{"formula": "Ba4Sb2O", "sg": "P2_1/m", "xc": "r²SCAN+rVV10", "bulk over shear modulus": 1.62, "longitudinal sound speed [km/s]": 2.93, "transverse sound speed [km/s]": 1.71, "mean sound speed [km/s]": 1.89, "Debye temperature [K]": 168, "minimum lattice thermal conductivity [W/(m K)]": 0.31}
{"formula": "Cu2Al2Te3Se", "sg": "C2", "xc": "r²SCAN+rVV10", "bulk over shear modulus": 2.22, "longitudinal sound speed [km/s]": 4.36, "transverse sound speed [km/s]": 2.32, "mean sound speed [km/s]": 2.59, "Debye temperature [K]": 262, "minimum lattice thermal conductivity [W/(m K)]": 0.58}
{"formula": "anti-Ruddlesden-Popper Sr4P2O", "sg": "I4/mmm", "xc": "r²SCAN+rVV10", "bulk over shear modulus": 1.48, "longitudinal sound speed [km/s]": 5.24, "transverse sound speed [km/s]": 3.12, "mean sound speed [km/s]": 3.46, "Debye temperature [K]": 347, "minimum lattice thermal conductivity [W/(m K)]": 0.73}
{"formula": "tetragonal PbTiO3", "sg": "P4mm", "xc": "r²SCAN", "bulk over shear modulus": 1.66, "longitudinal sound speed [km/s]": 4.16, "transverse sound speed [km/s]": 2.40, "mean sound speed [km/s]": 2.67, "Debye temperature [K]": 336, "minimum lattice thermal conductivity [W/(m K)]": 0.89, "measured": "Debye temperature 337 K (polycrystal, calorimetric, specific heat)"}